{"compound": "NbNaS₂", "space_group": "P6₃/mmc", "system": "+1.5% biaxial strain in the (10-10) plane", "method": "DFT-PBEsol", "V/N [Å^3/atom]": 18.0, "experiment": "unstrained NbNaS2 (P63/mmc): volume = 17.81 Å³/atom (diffraction)"}
{"compound": "BiAu₂", "space_group": "P6₃/mmc", "system": "at 0.5 GPa", "method": "DFT-PBEsol", "V/N [Å^3/atom]": 21.2, "experiment": "BiAu2 (Fd-3m) at ambient pressure: volume = 20.87 Å³/atom (diffraction)"}